AgHgAl2O4 (P-6m2) | LDA | volume: 11.2 Å^3/atom
Hg3ZnS2Se2 (Cmm2) | PET-OMat-S+D3(BJ) (machine-learned potential) | volume: 25.8 Å^3/atom
AlN (Fm-3m), -3% uniaxial strain along [110] | PET-MAD-S 1.6 (machine-learned potential) | volume: 8.1 Å^3/atom; vs observed: unstrained AlN (P63mc): volume 10.43 Å³/atom (diffraction)
Rh2Ni7 (Fmmm) | SevenNet-l3i5 (machine-learned potential) | volume: 11.7 Å^3/atom
Rb2CuNiCl6 (P-3m1) | LDA (remark: doubtful) | volume: 21.8 Å^3/atom
Sc3O (P63/mcm) | HSE12s+SOC | volume: 18.3 Å^3/atom
Zr4NbCN4 (R3m) | PET-MAD-S 1.6 (machine-learned potential) | volume: 12.1 Å^3/atom
Sn2TaZrO6 (R3m) | OFR2 | volume: 13.9 Å^3/atom
BaNbS3 (Pm-3m), under biaxial strain of +1% in the (001) plane | r2SCAN+SOC | volume: 23.5 Å^3/atom
Co5Al6 (Immm), -0.8% uniaxial strain along [100] | MEAM (force field) | volume: 12.5 Å^3/atom
Ba2Sr2SnS5 (P1), P1 order with 56% unlike pairs | PBEsol | volume: 28.4 Å^3/atom
In2B2P3Sb (R3m) | PET-MAD-S 1.6 (machine-learned potential) | volume: 20.1 Å^3/atom
Hf3Zr6Ti3Fe2Se4 (P31m), at a pressure of 6 GPa | PBEsol | volume: 17.1 Å^3/atom
Ca2SnPbAsP (P4mm) | r2SCAN | volume: 27.3 Å^3/atom
Sc8Te3Se9 (C2) | MACE-MPA-0 (machine-learned potential) | volume: 26.0 Å^3/atom
Cr3Si-type Nb3Si, +1.6% [001] uniaxial strain | PET-OMat-S (machine-learned potential) | volume: 16.9 Å^3/atom; vs observed: unstrained Nb3Si (Pm-3m): volume 18.79 Å³/atom (diffraction)
W2Co3Ag3 (Amm2) | PBEsol | volume: 14.0 Å^3/atom
BeZnSi2P4 (Ama2) | PBEsol | volume: 17.7 Å^3/atom
TaNbCo4Al2 (P4/mmm) | TPSS | volume: 13.0 Å^3/atom
In2ZrCl6 (R-3) | r2SCAN+rVV10 | volume: 27.2 Å^3/atom
AuAg (P21/m) | r2SCAN | volume: 17.5 Å^3/atom
Cu6In2SnSb (P-6m2) | PET-OMat-S (machine-learned potential) | volume: 17.7 Å^3/atom
In3S4 (Cmmm), -3% [010] uniaxial strain | PET-MAD-S 1.6 (machine-learned potential) | volume: 22.4 Å^3/atom; vs observed: unstrained In3S4 (Fd-3m): volume 22.02 Å³/atom (diffraction)
BiAlPAs (Cm) | r2SCAN | volume: 27.3 Å^3/atom
WRu5Si4 (P4/mmm) | r2SCAN | volume: 12.8 Å^3/atom
NbCu2CoAl2 (Pmma), +1% [010] uniaxial strain | PET-MAD-S 1.6 (machine-learned potential) | volume: 13.1 Å^3/atom
C6H8As2 (P21/c) | rVV10 | volume: 10.8 Å^3/atom
barium iron niobate (Ba2FeNbO6) (P4/mmm), P4/mmm configuration, 67% heteroatomic pairs | PET-OMat-S (machine-learned potential) | volume: 14.0 Å^3/atom
wurtzite indium arsenide (P63mc), +1% [0001] uniaxial strain | LDA | volume: 28.0 Å^3/atom; vs observed: unstrained InAs (F-43m): volume 27.79 Å³/atom (diffraction)
YIn2AlAs4 (I4/mmm) | PET-MAD-S 1.6 (machine-learned potential) | volume: 22.6 Å^3/atom
copper aluminate spinel, +1% [001] uniaxial strain | PBEsol | volume: 9.4 Å^3/atom; vs observed: unstrained CuAl2O4 (Fd-3m): volume 9.40 Å³/atom (diffraction)
Ni2Cu3 (Immm) | HSE06 (remark: doubtful) | volume: 11.8 Å^3/atom